In experiments on GeSe (Pnma), the smallest direct gap is 1.15 eV (single crystal, room-temperature absorption).
Task: estimate the HSE06@PBE result for rhombohedral GeSe.
Answer: calculated smallest direct gap 0.580 eV

Q: What does DFT (LDA) give for the (110) face of FeRu (P4/mmm, tetragonal) (slab thickness = 7.3 Å) (remark: doubtful: it includes the strain energy of another functional's geometry)?
A: The surface energy is 3.50 J m⁻².

Q: What does DFT-r2SCAN give for a Cl_Se center (site 1 of 4) in ordered Zr0.25Hf0.75Se2 (P-4m2, tetragonal) (Cl doping level: 12.5%)?
A: The cell length a is 5.236 Å, the cell parameter along the c axis is 11.32 Å, the average distance from the dopant site to its 3 nearest neighbors is 2.728 Å and the volumetric strain based on volume per atom is -2.660 %.

Task: estimate the DFT-PBE result for the (11-20) face of TaWCO (P3m1, trigonal) (slab thickness = 7.6 Å).
Answer: ⟨dNN⟩ 2.007 Å, distance between the top and bottom atomic planes of the slab 6.642 Å and minimum atomic pair distance r_min 1.916 Å

Q: What does DFT-PBEsol give for a neutral V_Ti center in TiTaSi4 (P2_1/m, monoclinic) (24-atom supercell)?
A: The DOS within ~0.4 eV of EF is 0.302 states/eV per atom.

Task: estimate the PET-OMAD-S (machine-learned potential) result for ordered Sc0.5Ga0.5N (Fd-3m, cubic).
Answer: heat of formation -1.11 eV/atom

Q: What does DFT-PBE give for Y4P3S (Pm-3m)?
A: The density ρ is 4.470 g cm⁻³, the ⟨dNN⟩ is 2.815 Å, the cell length a is 5.631 Å, the mean interatomic distance between sulfur and its 6 nearest neighbouring atoms is 2.815 Å and the mean interatomic distance between phosphorus and its 6 nearest neighbouring atoms is 2.815 Å.

Experiment gives NiSi (Pmmn) a = 3.027 Å (powder XRD, on the paper's own axes). Experiment gives NiSi (Pnma) a density of 5.99 g/cm³.
Task: estimate the DFT-PBEsol result for NiSi (Pmmn).
Answer: cell length a 2.962 Å, unit cell dimension b 3.257 Å, cell parameter along the c axis 4.682 Å, density ρ 6.380 g cm⁻³, ⟨dNN⟩ 2.338 Å and minimum atomic pair distance r_min 2.338 Å

Task: estimate the DFT-PBEsol result for the (10-10) face of L11 NiCu (slab thickness = 5.7 Å).
Answer: vacuum work function 4.90 eV

Q: What does DFT-r2SCAN give for the (10-10) face of TlBiTe2 (R-3m, rhombohedral) (slab thickness = 7.9 Å)?
A: The calculated smallest direct gap is 0.274 eV.

Task: estimate the DFT-r2SCAN result for a neutral Zr_Pb center in Pb2ZrTiO6 (Pmm2, orthorhombic) (30-atom supercell, referenced to the pure elements) (remark: doubtful: it includes the strain energy of another functional's geometry).
Answer: energy of formation -2.28 eV

Task: estimate the PBE+D3(BJ) result for AgCuF4 (P21/c).
Answer: mean interlayer distance 2.852 Å